First-principles data

MgCdTa2Cu8 (P-4m2) was studied in PET-OMAD-S (machine-learned potential), where its volume per atom equals 13.4 Å3/atom.
Zr₅TaIr₂ (P-4m2, #115) was studied in PET-OMat-S (machine-learned potential), where its volume per atom equals 19.4 Å3/atom.
Cu₈In₆Sn₆BiSb₃ (Pm, #6) was studied in MACE-MPA-0 (machine-learned potential), where its volume per atom equals 23.3 Å3/atom.
Within PBEsol, LaPtGe₂ (P2₁/m, #11) is found to have a volume per atom of 20.6 Å3/atom.
Ta7Cr6 (R-3m) was studied in PBEsol, where its volume per atom equals 14.9 Å3/atom.
Within r²SCAN, Ag3PS4 (Pmn21) is found to have a volume per atom of 21.3 Å3/atom. Measurements on it find a volume of 21.32 Å³/atom (diffraction).
Hf₂Ta₂S₃Se₅ (Pm, #6) was studied in r²SCAN+D3(BJ), where its volume per atom equals 22.4 Å3/atom.
Within r²SCAN, Ag2O3 (Fdd2) is found to have a volume per atom of 12.5 Å3/atom. Experiment gives it a volume of 12.36 Å³/atom (diffraction).